First-principles data

Q: What does DFT-HSE06 give for trigonal Y<sub>3</sub>SbTe<sub>2</sub> (P-3m1) (cell parameters taken from In<sub>3</sub>SbTe<sub>2</sub>)?
A: The calculated band-gap energy is 0.0 eV.

Task: estimate the r2SCAN+rVV10 result for monoclinic ordered La<sub>2</sub>Si<sub>1.5</sub>Ge<sub>0.5</sub>O<sub>7</sub> (Pm).
Answer: formation energy per atom -3.3 eV per atom

Q: What does SevenNet-l3i5 (machine-learned potential) give for rock-salt SrO?
A: The volume is 18 Å^3/atom.
When it is measured, the volume is 14.99 Å³/atom (diffraction).

Task: estimate the DFT-PBEsol result for tetragonal Mn<sub>4</sub>BC (I422).
Answer: volume 8 Å^3/atom

Q: What does TASK give for cubic niobium iridium silicide NbIrSi (F-43m)?
A: The electron effective mass m* is 0.23 m₀.

Task: estimate the mBEEF result for TaNbRu4Pt2 (I4/mmm).
Answer: volume 14 Å^3/atom

Task: estimate the WC result for Ni3SbSn2 (P6/mmm).
Answer: density of states within about 0.2 eV of the Fermi energy 0.675 states/eV per atom

Q: What does SCAN+rVV10 give for orthorhombic In<sub>2</sub>Ga<sub>3</sub>P<sub>3</sub>Se<sub>3</sub> (Pmm2)?
A: The electron effective mass m* is 0.13 m₀.

Task: estimate the MACE-MPA-0 (machine-learned potential) result for AlNbO4 (I41md) (+0.75% shear strain between [001] and [100]).
Answer: strain energy E<sub>s</sub> 0.195 meV/atom and shear stress 0.780 GPa

Task: estimate the WC result for ferroelectric orthorhombic HfO<sub>2</sub> (at 5 gigapascals).
Answer: calculated E<sub>g</sub>^dir 4.577 eV
In the lab, HfO2 (phase not stated) at ambient pressure shows a smallest direct gap of 5.9 eV.

Task: estimate the DFT-r2SCAN result for zinc-blende BP (F-43m) (-1.2% (111) biaxial strain).
Answer: strain energy E<sub>s</sub> 5.184 meV/atom and mean in-plane stress σ<sub>∥</sub> (positive = tensile) -5.897 GPa

Q: What does DFT-PBEsol give for orthorhombic SrCaAuCu intermetallic (Amm2)?
A: The B<sub>0</sub> is 42 GPa.

Task: estimate the DFT-PBEsol result for Bi2CrInO6 (R3).
Answer: orientationally averaged effective hole mass (harmonic average) 2.993 m₀, VRH shear modulus G 47.51 GPa, Hill-averaged Young's modulus 126.2 GPa, stiffness matrix element C11 222.2 GPa, stiffness matrix element C12 139.7 GPa and stiffness matrix element C13 74.67 GPa

Q: What does r2SCAN-L give for triclinic CsSiTe<sub>3</sub> (P-1)?
A: The volume is 40 Å^3/atom.

Task: estimate the DFT-PBEsol result for NbVN (P4/nmm).
Answer: density of states within about 0.2 eV of the Fermi energy 0.464 states/eV per atom, VRH shear modulus G 159.7 GPa, Hill-averaged Young's modulus 403.6 GPa, stiffness matrix element C11 508.1 GPa, stiffness matrix element C12 210.8 GPa and stiffness matrix element C13 159.6 GPa

Task: estimate the DFT-PBEsol result for cubic HfAl<sub>7</sub> intermetallic (Fm-3m).
Answer: B<sub>0</sub> 94 GPa